{"compound": "C1 N1 Nb2", "space_group": "No. 36", "method": "r2SCAN meta-GGA", "electron-phonon coupling strength λ": 0.460, "mean free path of electrons at room temperature [nm]": 5.080}
{"compound": "Ag1 La1 Sn1 Sr1", "space_group": "No. 216", "method": "r2SCAN meta-GGA", "remark": "doubtful", "electron-phonon coupling strength λ": 0.206, "mean free path of electrons at room temperature [nm]": 15.68}
{"compound": "Nb1 Si4 Ti1", "space_group": "No. 38", "method": "r2SCAN meta-GGA", "electron-phonon coupling strength λ": 0.463, "mean free path of electrons at room temperature [nm]": 5.482}
{"compound": "PtCoO2 delafossite", "system": "+4.5% shear strain between [1-100] and [11-20]", "method": "DFT (PBEsol)", "electron-phonon coupling strength λ": 0.069, "mean free path of electrons at room temperature [nm]": 49.52}
{"compound": "Cu1 Pd1 S2", "space_group": "No. 53", "system": "on the lattice of PtCuS2", "method": "DFT (PBEsol)", "electron-phonon coupling strength λ": 0.233, "mean free path of electrons at room temperature [nm]": 8.831}
{"compound": "Ba2 Nb1 O6 Ti1", "space_group": "No. 225", "system": "at 6 GPa", "method": "DFT (PBEsol)", "electron-phonon coupling strength λ": 0.167, "mean free path of electrons at room temperature [nm]": 16.85}
{"compound": "orthorhombic ruthenium diboride", "method": "r2SCAN meta-GGA", "electron-phonon coupling strength λ": 0.400, "mean free path of electrons at room temperature [nm]": 8.722, "measured": "electron–phonon coupling constant = 0.37 (polycrystal, by McMillan's formula, McMillan formula)"}
{"compound": "Ag1 Au1 Zr2", "space_group": "No. 47", "method": "r2SCAN meta-GGA", "electron-phonon coupling strength λ": 0.906, "mean free path of electrons at room temperature [nm]": 3.196}
{"compound": "Ag1 Al1 Sr2", "space_group": "No. 38", "method": "r2SCAN meta-GGA", "electron-phonon coupling strength λ": 0.442, "mean free path of electrons at room temperature [nm]": 5.434}
{"compound": "C1 Hf3 N3 Ti1", "space_group": "No. 71", "method": "r2SCAN meta-GGA", "electron-phonon coupling strength λ": 0.601, "mean free path of electrons at room temperature [nm]": 5.457}
{"compound": "V1 W1", "space_group": "No. 65", "method": "r2SCAN meta-GGA", "electron-phonon coupling strength λ": 0.472, "mean free path of electrons at room temperature [nm]": 7.911}
{"compound": "Mo3 N4 V1", "space_group": "No. 187", "system": "+2.4% shear strain between [0001] and [1-100]", "method": "DFT (PBEsol)", "electron-phonon coupling strength λ": 0.665, "mean free path of electrons at room temperature [nm]": 4.835}
{"compound": "C3 Ti2 Zr1", "space_group": "No. 71", "method": "DFT (PBEsol)", "electron-phonon coupling strength λ": 0.213, "mean free path of electrons at room temperature [nm]": 17.54}
{"compound": "fluorite-type LaH2", "space_group": "Fm-3m", "system": "+3% biaxial strain in the (110) plane, other dimensions held", "method": "r2SCAN meta-GGA", "electron-phonon coupling strength λ": 0.286, "mean free path of electrons at room temperature [nm]": 7.040}
{"compound": "Ir1 Pd3", "space_group": "No. 221", "method": "r2SCAN meta-GGA", "electron-phonon coupling strength λ": 0.339, "mean free path of electrons at room temperature [nm]": 8.269}
{"compound": "TiB3", "space_group": "C2/m", "method": "DFT (PBEsol)", "electron-phonon coupling strength λ": 0.266, "mean free path of electrons at room temperature [nm]": 15.53}